{"compound": "AlWTiHf2N5", "space_group": "Imm2", "system": "+2% uniaxial strain along [010], other dimensions held", "method": "PBEsol", "density of states within about 0.2 eV of the Fermi level [states/eV per atom]": 0.389, "energy relative to the unstrained cell [meV/atom]": 7.341, "uniaxial stress, positive in tension [GPa]": 11.15}
{"compound": "tetragonal Ga₂ZnCoSr", "space_group": "P4/mmm, #123", "method": "HSE03", "density of states within about 0.2 eV of the Fermi level [states/eV per atom]": 0.590}
{"compound": "trigonal In₂NiAg", "space_group": "P3m1, #156", "method": "r2SCAN", "remark": "doubtful: the k-mesh, or the interpolation on it, may be too coarse", "density of states within about 0.2 eV of the Fermi level [states/eV per atom]": 0.489, "mean Fermi velocity [10⁵ m/s]": 6.029}
{"compound": "V2Fe2PtNi3", "space_group": "I4mm", "method": "LDA", "density of states within about 0.2 eV of the Fermi level [states/eV per atom]": 0.893, "spin polarisation near the Fermi level [%]": -2.24, "largest spin moment on one atom [μB]": 2.342}
{"compound": "cubic SnCoMn₂", "space_group": "F4̄3m, #216", "system": "at 20 GPa", "method": "r2SCAN", "density of states within about 0.2 eV of the Fermi level [states/eV per atom]": 0.817, "mean Fermi velocity [10⁵ m/s]": 3.035, "spin polarisation near the Fermi level [%]": -57.63, "largest spin moment on one atom [μB]": 3.551}
{"compound": "cubic Zn₆Fe", "space_group": "Fm3̄m, #225", "system": "+3% biaxial strain in the (111) plane", "method": "PBEsol", "density of states within about 0.2 eV of the Fermi level [states/eV per atom]": 0.286, "spin polarisation near the Fermi level [%]": 38.14, "largest spin moment on one atom [μB]": 1.446, "magnetocrystalline anisotropy (positive for an easy axis) [meV/atom]": 0.002, "magnetocrystalline anisotropy per volume (positive for an easy axis) [MJ/m³]": 0.020, "orbital moment of the most magnetic element [μB]": 0.036}
{"compound": "cubic Ga₂Y₆N", "space_group": "Fm3̄m, #225", "method": "HSE06", "density of states within about 0.2 eV of the Fermi level [states/eV per atom]": 0.637, "shear modulus (Hill average) [GPa]": 45.07, "Young's modulus (Hill average) [GPa]": 109.8, "elastic constant C11 [GPa]": 117.5, "elastic constant C12 [GPa]": 38.34, "elastic constant C44 [GPa]": 49.17}
{"compound": "rhombohedral In₄BSb₅", "space_group": "R3̄m, #166", "method": "PBEsol", "density of states within about 0.2 eV of the Fermi level [states/eV per atom]": 0.544}
{"compound": "tetragonal TaW₅", "space_group": "P4/mmm, #123", "system": "+2% biaxial strain in the (001) plane", "method": "r2SCAN", "density of states within about 0.2 eV of the Fermi level [states/eV per atom]": 0.347, "energy relative to the unstrained cell [meV/atom]": 19.60, "mean in-plane stress, positive in tension [GPa]": 9.683}
{"compound": "orthorhombic PbFeHf₂", "space_group": "Cmcm, #63", "method": "r2SCAN", "density of states within about 0.2 eV of the Fermi level [states/eV per atom]": 0.500, "spin polarisation near the Fermi level [%]": -23.01, "largest spin moment on one atom [μB]": 1.760}
{"compound": "YPt2B2C", "space_group": "I4/mmm", "system": "+2% uniaxial strain along [001], other dimensions held", "method": "mBEEF", "density of states within about 0.2 eV of the Fermi level [states/eV per atom]": 0.340}
{"compound": "PtCo2PdNi4", "space_group": "Pmmm", "system": "+0.5% uniaxial strain along [100]", "method": "MS-PBEl", "remark": "doubtful: the cells may be in different spin or electronic states, so their differences needn't come from the stated change", "density of states within about 0.2 eV of the Fermi level [states/eV per atom]": 0.926, "spin polarisation near the Fermi level [%]": -69.38, "largest spin moment on one atom [μB]": 2.040}
{"compound": "L12 Co₃Ta", "space_group": "Pm3̄m, #221", "method": "rMS-RPBEl", "density of states within about 0.2 eV of the Fermi level [states/eV per atom]": 0.655, "mean Fermi velocity [10⁵ m/s]": 3.038}
{"compound": "tetragonal InV₃", "space_group": "P4/mmm, #123", "method": "rev-vdW-DF2", "density of states within about 0.2 eV of the Fermi level [states/eV per atom]": 0.697, "mean Fermi velocity [10⁵ m/s]": 2.606, "shear modulus (Hill average) [GPa]": 68.68, "Young's modulus (Hill average) [GPa]": 177.6, "elastic constant C11 [GPa]": 244.3, "elastic constant C12 [GPa]": 92.47}
{"compound": "LuPt5As", "space_group": "P4/mmm", "method": "PBEsol", "density of states within about 0.2 eV of the Fermi level [states/eV per atom]": 0.249, "shear modulus (Hill average) [GPa]": 73.85, "Young's modulus (Hill average) [GPa]": 198.2, "elastic constant C11 [GPa]": 290.3, "elastic constant C12 [GPa]": 185.8, "elastic constant C13 [GPa]": 156.2}
{"compound": "rhombohedral Y₃Si", "space_group": "R3̄m, #166", "method": "r2SCAN", "density of states within about 0.2 eV of the Fermi level [states/eV per atom]": 1.709, "mean Fermi velocity [10⁵ m/s]": 2.186}
{"compound": "Zr5Zn4Al", "space_group": "P4/mmm", "method": "WC", "remark": "doubtful: it relaxed to a cell whose proportions differ from the given one's by over 8%", "density of states within about 0.2 eV of the Fermi level [states/eV per atom]": 0.683}
{"compound": "tetragonal ZnScMg", "space_group": "P4/nmm, #129", "method": "r2SCAN", "density of states within about 0.2 eV of the Fermi level [states/eV per atom]": 0.713}
{"compound": "tetragonal CuTiSiP", "space_group": "P4/nmm, #129", "system": "on the lattice of ZrCuSiP", "method": "PBEsol", "density of states within about 0.2 eV of the Fermi level [states/eV per atom]": 0.275}
{"compound": "trigonal Mo₂Ta₃Nb₄", "space_group": "P3̄m1, #164", "system": "at 6 GPa", "method": "TM", "remark": "doubtful", "density of states within about 0.2 eV of the Fermi level [states/eV per atom]": 0.982}
{"compound": "cubic PtMn₃", "space_group": "Pm3̄m, #221", "method": "PBEsol+SOC", "remark": "not the ground state", "density of states within about 0.2 eV of the Fermi level [states/eV per atom]": 1.276, "largest spin moment on one atom [μB]": 0.559, "largest orbital moment on one atom, in size [μB]": 0.035, "measured": "ordered moment = 3 μB (for Mn, give or take 0.3, at 77 K, by neutron diffraction, on a powder)"}
{"compound": "Nb2BiN6", "space_group": "C2/m", "method": "PBEsol", "density of states within about 0.2 eV of the Fermi level [states/eV per atom]": 0.895}
{"compound": "WRu3CoSi5", "space_group": "P4mm", "system": "+2.4% biaxial strain in the (001) plane", "method": "HSE12s", "density of states within about 0.2 eV of the Fermi level [states/eV per atom]": 0.399, "energy relative to the unstrained cell [meV/atom]": 22.25, "mean in-plane stress, positive in tension [GPa]": 11.30}
{"compound": "tetragonal Al₅RuTi", "space_group": "P4/mmm, #123", "method": "LDA", "density of states within about 0.2 eV of the Fermi level [states/eV per atom]": 0.428}
{"compound": "tetragonal Ga₅N₂P₂Sb", "space_group": "I4̄m2, #119", "method": "revTPSS", "remark": "doubtful", "density of states within about 0.2 eV of the Fermi level [states/eV per atom]": 0.117}
{"compound": "FeAlSn", "space_group": "I4mm", "system": "+2.25% biaxial strain in the (001) plane", "method": "vdW-DF-cx", "density of states within about 0.2 eV of the Fermi level [states/eV per atom]": 0.201, "mean Fermi velocity [10⁵ m/s]": 5.744, "spin polarisation near the Fermi level [%]": 91.97, "largest spin moment on one atom [μB]": 1.185}
{"compound": "tetragonal PbGaPt₂Ca", "space_group": "P4/nmm, #129", "system": "-0.8% biaxial strain in the (001) plane", "method": "optB88-vdW", "density of states within about 0.2 eV of the Fermi level [states/eV per atom]": 0.495}
{"compound": "AgCu2In5", "space_group": "Cm", "system": "-0.8% biaxial strain in the (001) plane", "method": "r2SCAN", "remark": "doubtful: the k-mesh, or the interpolation on it, may be too coarse", "density of states within about 0.2 eV of the Fermi level [states/eV per atom]": 0.315}
{"compound": "hexagonal GaV₂Ge", "space_group": "P6₃/mmc, #194", "method": "LDA", "remark": "doubtful", "density of states within about 0.2 eV of the Fermi level [states/eV per atom]": 0.896}
{"compound": "Mn3Sn", "space_group": "P63/mmc", "method": "WC", "density of states within about 0.2 eV of the Fermi level [states/eV per atom]": 0.917, "spin polarisation near the Fermi level [%]": 11.44, "largest spin moment on one atom [μB]": 1.729, "measured": "ordered moment = 3 μB (for Mn, by neutron diffraction)"}
{"compound": "tetragonal Al₃Co₄Ti", "space_group": "I4/mmm, #139", "system": "at 6 GPa", "method": "PBEsol", "density of states within about 0.2 eV of the Fermi level [states/eV per atom]": 0.679, "spin polarisation near the Fermi level [%]": 31.62, "largest spin moment on one atom [μB]": 0.200}
{"compound": "NbRu2Zn", "space_group": "Fm-3m", "method": "LDA", "density of states within about 0.2 eV of the Fermi level [states/eV per atom]": 0.896, "mean Fermi velocity [10⁵ m/s]": 3.495}